Task: estimate the r2SCAN+rVV10 result for YBiCo2Se5 (P21/m).
Answer: E_form -0.78 eV/atom

Task: estimate the r2SCAN+rVV10 result for SiTe3 (P21/c).
Answer: E_form -0.02 eV/atom

Q: What does r2SCAN+rVV10 give for ZrSi2S6 (P21/c, no. 14)?
A: The E_form is -1.09 eV/atom.

Q: What does r2SCAN+U give for NiMn2TeO6 (R3, no. 146)?
A: The E_form is -1.62 eV/atom.

Task: estimate the r2SCAN result for Cr2W2O9 (P21/c, no. 14).
Answer: E_form -2.21 eV/atom

Q: What does r2SCAN give for ZnSnN2 (Pmc21)?
A: The E_form is -0.09 eV/atom.

Task: estimate the r2SCAN+U result for Li4Mn8Fe3AlO16 (Pm, no. 6).
Answer: E_form -2.08 eV/atom

Q: What does r2SCAN give for ScGe3 (Cmmm, no. 65)?
A: The E_form is -0.38 eV/atom.

Task: estimate the r2SCANh result for Sc(BH4)3 (Fm-3c).
Answer: E_form -0.28 eV/atom

Q: What does r2SCAN+rVV10 give for La2V5Sb3 (Cmcm)?
A: The E_form is -0.57 eV/atom.

Q: What does r2SCAN+U give for Sr2YCrO5 (P4/nmm, no. 129)?
A: The E_form is -3.10 eV/atom.

Task: estimate the r2SCAN+rVV10 result for beta-rhenium(IV) oxide.
Answer: E_form -1.70 eV/atom
In experiments on ReO2 (Pbcn), the formation enthalpy is -445.2 kJ/mol (at 298 K, by a solid-electrolyte electrochemical cell).